Calculated properties

| compound | symmetry | case | functional | average volume per atom [Å³ per atom] | experimental value |
|---|---|---|---|---|---|
| Bi3S3Te2 | I4/mmm | - | HSE06+D3(BJ) | 25.2 | - |
| rhombohedral Al3B2As5 | R3m, no. 160 | - | SevenNet-l3i5 (machine-learned potential) | 19.5 | - |
| trigonal CuAg2Pt3 | P-3m1, no. 164 | under uniaxial strain of -2% in the [11-20] direction | PET-MAD-S 1.6 (machine-learned potential) | 15.2 | - |
| tetragonal MoTa2V | P4/mmm, no. 123 | - | N12 | 15.9 | - |
| orthorhombic AgY | Cmcm, no. 63 | - | PET-OMAD-S (machine-learned potential) | 23.7 | AgY (Pm-3m): volume 23.70 Å³/atom (diffraction) |
| Heusler HfPd2Sn | Fm-3m | -0.8% biaxial strain in the (001) plane | r²SCAN | 17.7 | - |
| orthorhombic Ga2Al3PAs4 | Imm2, no. 44 | - | PET-OMAD-S (machine-learned potential) | 22.3 | - |
| alpha-Ga2O3 | R-3c | -3.6% biaxial strain in the (10-10) plane | PBEsol | 9.3 | unstrained Ga2O3 (C2/m): volume 10.44 Å³/atom (273 K, diffraction) |
| 2H-AlAgO2 | - | - | MS-PBEl | 11.2 | volume 11.09 Å³/atom (diffraction) |
| Ni2MoWGe4Si4 | C222 | - | HSE06 | 13.9 | - |
| tetragonal GaNaSe2 | I-42d, no. 122 | - | r²SCAN+D3(BJ) | 25.7 | - |
| tetragonal Al4Ti | I4/m, no. 87 | - | r²SCAN+SOC | 15.9 | - |